* monoclinic tungsten diphosphide: PET-OMat-S (machine-learned potential) volume 14.9 Å³ per atom [measured: volume 14.60 Å³/atom (diffraction)]
* 2H-SiC in P63mc, +1.5% biaxial strain in the (10-10) plane, other dimensions held: Vashishta (force field) energy relative to the unstrained cell 7.524 meV/atom, mean in-plane stress, positive in tension 7.512 GPa
* Al4Se3S in P3m1, #156: GW (G0W0@PBE) theoretical band gap 2.03 eV
* lutetium gallium oxide (LuGaO3) in P63/mmc, #194: SevenNet-l3i5 (machine-learned potential) volume 12.1 Å³ per atom
* TaHfS2Se2 in P3m1, #156, at the lattice parameters of TaMoS2Se2: PBE+D3(BJ) density of states within about 0.2 eV of the Fermi level 0.554 states/eV per atom
* beta-GaSe in P63/mmc, +2% biaxial strain in the (0001) plane: PBE+D3(BJ) theoretical band gap 0.39 eV [measured: unstrained GaSe (P63/mmc): band gap 2.0 eV]
* Ni3AgAl4 intermetallic in Cmmm, #65, biaxially strained by +1.5% in the (001) plane: CHGNet 0.3.0 (machine-learned potential) energy relative to the unstrained cell 2.089 meV/atom, mean in-plane stress, positive in tension 1.827 GPa
* SnCd2SeTe2 in P3m1, #156, at the lattice parameters of SnGe2SeTe2: LDA density of states within about 0.2 eV of the Fermi level 0.159 states/eV per atom
* K2SnGeBr6 in Pm, #6: HSE06@PBE theoretical band gap 3.40 eV
* RuCoNiSi6 in P3m1, at 10 GPa: PBE change in volume -5.407 %
* hafnium zirconium nitride (HfZr2N3) in P-3m1, #164: r²SCAN lattice constant a 3.223 Å, lattice constant c 15.86 Å, density 9.384 g/cm³, mean distance to the nearest neighbour 2.264 Å, shortest distance from Hf to its first shell of neighbours 2.234 Å, longest distance from Hf to its first shell of neighbours 2.246 Å
* Al4AsSb3 in Cmmm, at 4 GPa: PBEsol volume 19.6 Å³ per atom
* barium zirconium tin oxide (Ba2ZrSnO6) in P4/mmm, #123, biaxially strained by +1.2% in the (001) plane: MACE-MPA-0 (machine-learned potential) volume 15.3 Å³ per atom
* zirconium orthosilicate (ZrSiO4) in P-3m1, #164: MACE-MPA-0 (machine-learned potential) volume 23.2 Å³ per atom [measured: ZrSiO4 (I41/amd): volume 10.99 Å³/atom (diffraction)]
* orthorhombic sodium fluoborate: PBE (remark: without LO-TO splitting) highest zone-center phonon frequency 1059 cm⁻¹
* strontium niobium oxide (SrNbO3) in P4/mbm, #127: PBEsol density of states within about 0.2 eV of the Fermi level 0.242 states/eV per atom
* AuCu3-type YSn3, under uniaxial strain of -2.4% in the [111] direction: optB88-vdW volume 27.2 Å³ per atom
* Co5Pt3Ni2 in P2/m: MACE-MPA-0 (machine-learned potential) formation energy -0.05 eV per atom
* AgAu2 intermetallic in Immm, #71, biaxially strained by -4.5% in the (001) plane, cell otherwise fixed: LDA theoretical band gap 0.00 eV
* Mo2Rh3 intermetallic in P-3m1, #164: MACE-MPA-0 (machine-learned potential) volume 14.8 Å³ per atom
* GdIn3 intermetallic in Pm-3m, #221: CHGNet 0.3.0 (machine-learned potential) longitudinal speed of sound in a polycrystal 2.854 km/s, transverse speed of sound in a polycrystal 0.915 km/s, elastic Debye temperature 105.3 K
* Ta2NbMoP4 in P3m1: PBEsol formation energy -0.97 eV per atom
* sodium magnesium vanadium oxide (NaMgVO4) in Cmcm, #63: PBE volume 12.4 Å³ per atom
* Cd2SSe in P3m1, at 0.5 GPa: HSE06@PBE theoretical smallest direct gap 1.631 eV
* ZrAl3-type MgPd3: PBE theoretical band gap 0.00 eV
* cadmium indium gallium oxide (Cd2InGaO5) in P63/mmc, #194: HSE06@PBE theoretical smallest direct gap 1.636 eV
* Mg2ZrTiO6 in Pmm2: MACE-MPA-0+D3(BJ) (machine-learned potential) volume 13.7 Å³ per atom
* VMn intermetallic in Pm-3m, #221: SevenNet-l3i5 (machine-learned potential) shear modulus (Hill average) 48.92 GPa, Young's modulus (Hill average) 137.2 GPa, elastic constant C11 297.9 GPa, elastic constant C12 202.6 GPa, elastic constant C44 49.77 GPa, Poisson's ratio (Hill average) 0.402
* CuSiN2 in P-6m2, #187: LDA density of states within about 0.2 eV of the Fermi level 0.254 states/eV per atom, mean Fermi velocity 5.827 10⁵ m/s
* strontium zirconium oxide (SrZrO3) in P4mm, #99: SevenNet-l3i5 (machine-learned potential) formation energy -3.20 eV per atom [measured: SrZrO3 (Pnma): formation enthalpy -1767.3 kJ/mol, or -3.6634 eV/atom (298 K)]
* lanthanum gallium indium oxide (LaGaIn2O6) in R3, #146: PBE (remark: doubtful) hole mass (harmonic mean over directions) 3.074 m_e
* zinc(II) oxide (ZnO), under uniaxial strain of -2% in the [0001] direction: PBE (remark: doubtful) static dielectric constant 10.8 [measured: unstrained ZnO (P63mc): static permittivity 8.75]